First-principles data

## titanium cobalt silicide (TiCo2Si) (Fm-3m)
DFT-r2SCAN results
average volume per atom: 11.7 Å3/atom

## rock-salt HgS (Fm-3m)
WC results
average volume per atom: 20.4 Å3/atom
experimental value: HgS (F-43m): volume = 25.05 Å³/atom (diffraction)

## intermetallic TaNbFe4Pt2 (P4/mmm), SL with (m, n) = (2, 2)
DFT-PBEsol results
average volume per atom: 13.3 Å3/atom

## yttrium lutetium bismuth oxide (YLuBi2O8) (C2), SL with (m, n) = (1, 1)
DFT-HSE06 results
average volume per atom: 12.9 Å3/atom